Computed values

[r2SCAN+rVV10] tetragonal strontium orthosilicate [#139]: volume per atom = 11.9 Å³/atom
[r2SCAN] Os3Te8 [R-3]: bulk modulus B = 76 GPa
[r2SCAN] GdCu2I4Br [I4/m]: volumetric mass density = 5.38 g/cc, energy relative to competing phases = 59 meV/atom, atomization energy per atom = 3.21 eV per atom
[r2SCAN] cubic copper nickel sulfide CuNi2S4 [#227]: formation energy per atom = -0.43 eV per atom
[r2SCAN] trigonal Be4AlC2N [#156]: formation energy per atom = -0.55 eV per atom
[PBE] half-Heusler TiRuSb: net spin moment = 0.00 μ_B/atom
[r2SCAN+U] triclinic gold chromium fluoride AuCrF6 [#2]: volumetric mass density = 5.72 g/cc, energy relative to competing phases = 93 meV/atom
[r2SCAN] hexagonal gadolinium cobalt boride Gd3Co11B4 [#191]: volumetric mass density = 9.01 g/cc, energy relative to competing phases = 34 meV/atom, atomization energy per atom = 5.20 eV per atom, density of states at the Fermi level = 0.60 per eV per atom
[PBE] DyBi2O4Br [P4/mmm]: volume per atom = 17.9 Å³/atom [observed: volume = 17.17 Å³/atom (diffraction)]
[PBE linear response] tetragonal sodium manganese arsenide NaMnAs [#129], transition: Néel: θ_CW (linear response) = -2981 K, spin-wave bandwidth (linear response) = 165 meV, magnon velocity from linear response = 44.9 km s⁻¹
[r2SCAN] Ni3In2S2 shandite: volumetric mass density = 6.94 g/cc, atomization energy per atom = 4.01 eV per atom, density of states at the Fermi level = 0.42 per eV per atom
[r2SCAN] MnCo4Ni [P-6]: max. atomic moment = 3.34 μ_B, μ_0M = 1.95 T, Fermi-level spin polarization magnitude = 76 %, magnetic energy difference ΔE = E_other − E_FM (lowest-energy other order) = 43 meV per magnetic atom
[r2SCAN] tetragonal Mg15Ni2 intermetallic [#139]: net spin moment = 0.00 μ_B/atom
[r2SCAN] EuNi4Cu [P-6m2]: formation energy per atom = -0.12 eV per atom
[r2SCAN] Y2NiZnSi2 [Pmm2]: bulk modulus B = 101 GPa
[HSE06] rhombohedral sodium scandium selenide NaScSe2 [#166]: computed bandgap energy = 2.18 eV
[PBE] orthorhombic calcium hafnium tin oxide CaHf2SnO6 [#31]: volumetric mass density = 7.48 g/cc, energy relative to competing phases = 69 meV/atom, atomization energy per atom = 6.56 eV per atom
[r2SCAN+rVV10] orthorhombic Ca3Fe2O5Br2 [#65]: volumetric mass density = 4.00 g/cc, energy relative to competing phases = 13 meV/atom, atomization energy per atom = 5.22 eV per atom
[DD-r2SCANH with spin-orbit coupling] cubic perovskite strontium hafnate: computed bandgap energy = 6.42 eV [observed: band gap = 6.1 eV (cubic perovskite)]
[r2SCAN] Pr3Nb2N6 [I4/mmm] (remark: 4f moments left out): net spin moment = 0.00 μ_B/atom
[r2SCAN] monoclinic K4Au5Sn intermetallic [#8]: net spin moment = 0.00 μ_B/atom
[r2SCAN] tetragonal Li5PSe [#123]: volume per atom = 15.2 Å³/atom
[r2SCAN] orthorhombic sodium lithium yttrium telluride NaLiY2Te4 [#74]: volume per atom = 30.4 Å³/atom
[HSE06] triclinic thallium vanadium fluoride TlV2F7 [#2]: computed bandgap energy = 2.10 eV
[r2SCAN] tetragonal scandium manganese cobalt antimonide Sc3Mn2Co4Sb5 [#81]: volume per atom = 19.2 Å³/atom
[r2SCANh] B5C2N5 [Amm2]: computed smallest direct gap = 2.46 eV, volumetric mass density = 2.19 g/cc
[r2SCAN] triclinic lithium manganese aluminum hydride LiMnAlH7 [#1], spin-paired calculation: volume per atom = 9.0 Å³/atom
[r2SCAN] monoclinic lead mercury oxide PbHgO2 [#15], spin-paired calculation: formation energy per atom = -0.80 eV per atom
[r2SCAN] triclinic CsLiAs2O6 [#1]: electronic contribution to the dielectric constant from r2SCAN = 2.66
[HSEsol] monoclinic barium magnesium iodide BaMgI4 [#14]: formation energy per atom = -1.57 eV per atom
[r2SCAN+rVV10] trigonal Zr2TiSe2S4 [#164]: net spin moment = 0.00 μ_B/atom
[LDA] rhombohedral lanthanum manganese boride LaMn12B6 [#166]: volume per atom = 9.9 Å³/atom